DFT results

## AlN
r²SCAN+D4 results
volume: 10.3 Å³/atom
measured: volume 10.43 Å³/atom (diffraction)

## AlMoN2 (P-3m1)
vdW-DF-C09 results
volume: 9.2 Å³/atom

## Li2Te (#225), P = 4 GPa
DFT-PBE results
volume: 20.4 Å³/atom
measured: Li2Te (Fm-3m) at ambient pressure: volume 22.93 Å³/atom (diffraction)

## NbTaLi2O6 (#146), (0001) plane strained biaxially by +1.2%
DFT-PBE results
volume: 11.0 Å³/atom

## Sn2Si2CGe3 (R3m)
GFN1-xTB (tight binding) results
volume: 21.9 Å³/atom

## orthorhombic PtSi (#62), under uniaxial strain of -1% in the [010] direction
DFT-PBE results
volume: 15.3 Å³/atom
measured: unstrained PtSi (Pnma): volume 14.79 Å³/atom (diffraction)

## Zr2NbO6 (#164), (0001) plane strained biaxially by +2.4%
DFT-PBEsol results
volume: 10.8 Å³/atom

## Ag9InSnBi (P3m1), +1% biaxial strain in the (0001) plane
PET-MAD-S 1.6 (machine-learned potential) results
volume: 19.6 Å³/atom

## Ag (Fm-3m), at 2.5 GPa
GFN1-xTB (tight binding) results
volume: 18.5 Å³/atom
measured: Ag (Fm-3m) at ambient pressure: volume 17.05 Å³/atom (293 K, diffraction)

## CdZnTe2 (R3m)
bond-order (force field) results
volume: 30.7 Å³/atom

## TiBaGe (#129), (001) plane strained biaxially by -1.6%
DFT-PBE results
volume: 31.7 Å³/atom

## hexagonal MoP
LAK results
volume: 14.8 Å³/atom
measured: volume 14.35 Å³/atom (diffraction)

## MoTiN2 (#187), P = 6 GPa
DFT-PBE results
volume: 9.8 Å³/atom

## Ru2NbZrSi2 (#6), P = 6 GPa
DFT-PBEsol results
volume: 14.7 Å³/atom

## GaInSe2 (#160)
PET-MAD-S 1.6+D3(BJ) (machine-learned potential) results
volume: 26.8 Å³/atom

## litharge (PbO), (001) plane strained biaxially by -1.5%
DFT (LDA) results
volume: 18.6 Å³/atom
measured: unstrained PbO (P4/nmm): volume 19.83 Å³/atom (295 K, diffraction)

## Ga2Te5 (#87)
DFT-PBE results
volume: 33.3 Å³/atom

## defect chalcopyrite In2HgSe4
DFT-r2SCAN results
volume: 29.5 Å³/atom
measured: volume 28.00 Å³/atom (diffraction)

## B2 AgMg (#221), (001) plane strained biaxially by +3%
PET-OMAD-S (machine-learned potential) results
volume: 18.0 Å³/atom
measured: unstrained AgMg (Pm-3m): volume 16.85 Å³/atom (diffraction)

## CoSi (#194)
DFT-PBE results
volume: 14.9 Å³/atom

## CSi7 (#8), (001) plane strained biaxially by +0.75%
GFN1-xTB (tight binding) results
volume: 19.0 Å³/atom

## Cd2SeTe (#160)
bond-order (force field) results
volume: 30.7 Å³/atom

## RuNi3Si8 (Cmmm)
DFT-PBE results
volume: 13.8 Å³/atom

## AgW6 (#69)
EAM (force field) results
volume: 16.3 Å³/atom

## TiSi2O6 (#21), P = 2 GPa
PET-OMAD-S (machine-learned potential) results
volume: 15.4 Å³/atom

## NaGa4 (I4/mmm)
DFT-PBE results
volume: 20.9 Å³/atom
measured: volume 20.17 Å³/atom (diffraction)

## CrTiP (#189)
DFT-PBEsol results
volume: 12.4 Å³/atom
measured: volume 12.96 Å³/atom (diffraction)

## MgI2 (#166), (0001) plane strained biaxially by -0.8%
PBE+D3(BJ) results
volume: 33.2 Å³/atom
measured: unstrained MgI2 (P-3m1): volume 34.18 Å³/atom (150 K, diffraction)

## PtW (#123), under uniaxial strain of -4.5% in the [110] direction
optB88-vdW results
volume: 15.5 Å³/atom

## face-centered tetragonal In
MACE-MPA-0 (machine-learned potential) results
volume: 27.5 Å³/atom
measured: volume 25.49 Å³/atom (diffraction)

## ZrTaF6 (Fm-3m)
MACE-MPA-0 (machine-learned potential) results
volume: 19.0 Å³/atom

## SnLi2N2 (#164), under uniaxial strain of +0.5% in the [0001] direction
PET-OMat-S (machine-learned potential) results
volume: 10.4 Å³/atom